DFT results

LaNi2Sn2 in I4/mmm, No. 139 was studied in r²SCAN, where its volume equals 20.8 Å³/atom.
Within r2SCAN+rVV10, C8H6AgN3O2 in P21/c is found to have a volume of 10.1 Å³/atom.
Within r²SCAN, YZr2B6 in P6/mmm is found to have a volume of 10.8 Å³/atom.
Within r2SCAN+U, CoPt3O6 in Cmmm, No. 65 is found to have a volume of 11.2 Å³/atom.
Within r2SCAN+rVV10, P (elemental phosphorus) in P-3m1, No. 164 is found to have a volume of 21.6 Å³/atom. In experiments on P (Cmce), the volume is 19.03 Å³/atom (293 K, diffraction).
Within r2SCAN+U, MnPdRuO6 in C2/c, No. 15 is found to have a volume of 10.5 Å³/atom.
Rb5InPb8 in R-3m, No. 166 was studied in r²SCAN, where its volume equals 40.3 Å³/atom.
TaNb2Sn in P4/mmm, No. 123 was studied in r²SCAN, where its volume equals 18.8 Å³/atom.
Within r2SCAN+U+rVV10, MnGa2Br8 in C2/m, No. 12 is found to have a volume of 30.7 Å³/atom.
Within r²SCAN, Sc4PtAu3 in Pmmm, No. 47 is found to have a volume of 18.9 Å³/atom.
Within r²SCAN, Hf3NiAl2N in Fd-3m, No. 227 is found to have a volume of 14.9 Å³/atom.
Within r²SCAN, Li4AlSbO6 in C2, No. 5 is found to have a volume of 8.9 Å³/atom.
Within r²SCAN, Pd2Cu2Al3 in R-3m is found to have a volume of 13.6 Å³/atom.
Sr3Rh3Zn in Cmcm, No. 63 was studied in r²SCAN, where its volume equals 23.6 Å³/atom.
Within r²SCAN, NiRhCu6 in P4/mmm, No. 123 is found to have a volume of 11.6 Å³/atom.
MgZr12Al3 in P4/mmm, No. 123 was studied in r²SCAN, where its volume equals 21.3 Å³/atom.
ZrRuPdGa in I-4m2, No. 119 was studied in r²SCAN, where its volume equals 15.8 Å³/atom.
Within r²SCAN, ScAu3Al2 in P63/mmc, No. 194 is found to have a volume of 17.6 Å³/atom.
Within r²SCAN, Tl2Mg(SeO3)2 in R-3m, No. 166 is found to have a volume of 15.8 Å³/atom.
Within r²SCAN, BaSr4In2 in R-3m, No. 166 is found to have a volume of 41.7 Å³/atom.
RbI2Br4 in Fddd was studied in r2SCAN+rVV10, where its volume equals 40.6 Å³/atom.
Within r²SCAN, CuAu3F9 in C2221, No. 20 is found to have a volume of 14.6 Å³/atom.
BaMnN2 in Cmce, No. 64 was studied in r²SCAN, where its volume equals 16.1 Å³/atom.
Within r²SCAN, AgPoF6 in Fm-3m, No. 225 is found to have a volume of 20.4 Å³/atom.
Within r²SCAN, ordered Ge0.5Si0.5 in P-6m2, No. 187 is found to have a volume of 21.3 Å³/atom.
Within r²SCAN, Cu6Au2Ge in P2/m is found to have a volume of 13.7 Å³/atom.
TlAlCl4 (thallium(I) tetrachloroaluminate) in Pnma, No. 62 was studied in r2SCAN+rVV10, where its volume equals 28.1 Å³/atom.
KMgNpTe3 in P21/m, No. 11 was studied in r2SCAN+rVV10, where its volume equals 36.7 Å³/atom.
Within r²SCAN, Hf2Ti3Ge4 in P21/c is found to have a volume of 16.8 Å³/atom.
Y5HgSe4 in I4/m, No. 87 was studied in r2SCAN+rVV10, where its volume equals 24.6 Å³/atom.
Within r²SCAN, Cu2Au2Ga in C2/c, No. 15 is found to have a volume of 14.6 Å³/atom.
Ca2BiSb2 in P4/mbm was studied in r2SCAN+rVV10, where its volume equals 30.1 Å³/atom.